Task: estimate the HSE06+D3 result for AuInTe2 (Pccm).
Answer: calculated direct band gap 1.680 eV

Task: estimate the DFT-HSE06 result for a (1 0 0) slab of Cd1 Hg4 Se1 Te4 (#44) (9.1 Å thick).
Answer: calculated direct band gap 1.248 eV

Q: What does DFT-HSE06 give for a (1 0 0) slab of As1 Cu1 Te3 (#36) (8.5 Å thick)?
A: The calculated direct band gap is 0.823 eV.

Task: estimate the DFT-HSE06 result for the (11-20) surface of Sn2Ge3Se2Te3 (R3m) (6.3 Å film).
Answer: calculated direct band gap 1.151 eV

Task: estimate the DFT (LDA) result for a (0 1 0) slab of Al3 As2 In1 P2 (#8) (6.0 Å thick).
Answer: calculated direct band gap 0.480 eV

Task: estimate the HSEsol result for a (1 0 0) slab of Ga1 In4 N5 (#44) (6.9 Å thick).
Answer: calculated direct band gap 1.548 eV
When Ga0.2In0.8N (alloy, P63mc) is measured, the band gap is 0.98 eV (film, 10 K, photoluminescence).

Q: What does HISS give for a (1 1 0) slab of Ac1 Cl1 S1 (#216) (22.1 Å thick)?
A: The calculated direct band gap is 4.538 eV.

Task: estimate the DFT-PBEsol result for a (0 1 0) slab of Fe1 Ge1 O1 S1 (#19) (3.6 Å thick) (remark: doubtful: the gap is so narrow that the bands may be crossed or inverted).
Answer: calculated direct band gap 0.321 eV

Task: estimate the HSE12s result for a (1 0 0) slab of Mg1 Si1 Sr1 (#62) (7.7 Å thick).
Answer: calculated direct band gap 0.345 eV

Task: estimate the HSE12s result for a (0 0 1) slab of Br4 Hg1 Pb2 (#12) (21.7 Å thick).
Answer: calculated direct band gap 2.477 eV

Q: What does DFT-HSE06 give for a (1 0 0) slab of Al2 Mo1 O6 (#136) (9.0 Å thick)?
A: The calculated direct band gap is 1.972 eV.

Task: estimate the rVV10 result for orange mercury(II) iodide (#141).
Answer: calculated direct band gap 0.830 eV
In the lab, HgI2 (P42/nmc) shows a band gap of 2.13 eV (300 K).

Task: estimate the DFT-r2SCAN result for a (010)-oriented film of Bi1 Sb3 Te6 (~8 Å thick, indexed on the ordered crystal's axes, outermost Te replaced by Se) (remark: doubtful).
Answer: calculated direct band gap 0.784 eV

Q: What does DFT-HSE06 give for a (0 0 1) slab of Br2 Po2 Th1 (#12) (6.7 Å thick)?
A: The calculated direct band gap is 1.714 eV.

Q: What does r2SCAN+D3(BJ)-ATM give for a (0 1 0) slab of Rh2O3(II)-type gallia (10.0 Å thick)?
A: The calculated direct band gap is 1.616 eV.
Experimentally, bulk Ga2O3 (β, C2/m) has a smallest direct gap of 4.9 eV (ARPES).

Task: estimate the DFT-HSE06 result for a (0 1 0) slab of Br1 H1 Na2 O1 (#11) (7.4 Å thick).
Answer: calculated direct band gap 5.107 eV